When Zr₂CoNiSi₄ (Pm) (+1.5% biaxial strain parallel to (001)) is calculated with PBEsol, the volume is 14.9 A^3/atom.

When Ge₃C (P-3m1) is calculated with GFN1-xTB (tight binding), the lowest zone-center optical phonon frequency (negative if imaginary) is 41.68 cm⁻¹.

We ran PBEsol on Tl₃AsSe₂S (Cm) ([001] axis strained uniaxially by +0.8%) and found that its conduction-band effective mass is 0.34 mₑ.

We ran MACE-MPA-0 (machine-learned potential) on CrN (I4/mmm) (+2.4% biaxial strain parallel to (100)) and found that its volume is 8.9 A^3/atom. In the lab, unstrained CrN (Fm-3m) shows a volume of 8.92 Å³/atom (diffraction).

When SiO₂ (Fddd) is calculated with PET-OMAD-S+D3(BJ) (machine-learned potential), the volume is 13.7 A^3/atom. In experiments on SiO2 (P3121), the volume is 12.62 Å³/atom (diffraction).

We ran SevenNet-0 (machine-learned potential) on Ni₂Cu₂N (P4/mmm) and found that its modulus of rigidity (Hill average) is 52.72 GPa, its E_VRH is 146.2 GPa, its second-order elastic constant C11 is 328.5 GPa, its second-order elastic constant C12 is 154.3 GPa, its second-order elastic constant C13 is 154.3 GPa and its second-order elastic constant C33 is 352.9 GPa.

We ran PBEsol on anhydrite II (CaSO₄) (-1.5% biaxial strain parallel to (010)) and found that its lowest zone-center optical phonon frequency (negative if imaginary) is 53.61 cm⁻¹, its mean clamped-ion dielectric constant is 2.773 and its long-wavelength index of refraction (isotropic average) is 1.665. Measurements on unstrained CaSO4 (Cmcm) find a refractive index of 1.57 (anhydrous). Measurements on unstrained CaSO4 (anhydrite, Cmcm) find an electronic permittivity of 2.5 (polycrystal, at optical frequencies).

We ran PBE+D3(BJ) on In₅NP₃As (Cc) (Cc-ordered, unlike-pair fraction 47%) and found that its energy relative to the ordered Cm structure is -0.015 meV/atom.

When Al₂B₂N₃As (Amm2) is calculated with PET-OMAD-S (machine-learned potential), the volume is 11.4 A^3/atom.

When HfGe₃O₈ (Amm2) is calculated with PBEsol, the heat of formation is -2.00 eV/atom.

When α-CsSnI₃ (Pm-3m) is calculated with r2SCAN, the modulus of rigidity (Hill average) is 8.77 GPa, the E_VRH is 22.55 GPa, the second-order elastic constant C11 is 41.88 GPa, the second-order elastic constant C12 is 5.29 GPa and the second-order elastic constant C44 is 5.10 GPa.

When geikielite (MgTiO₃) (external pressure of 5 GPa) is calculated with PBEsol, the (V − V_0)/V_0 is -2.697 %.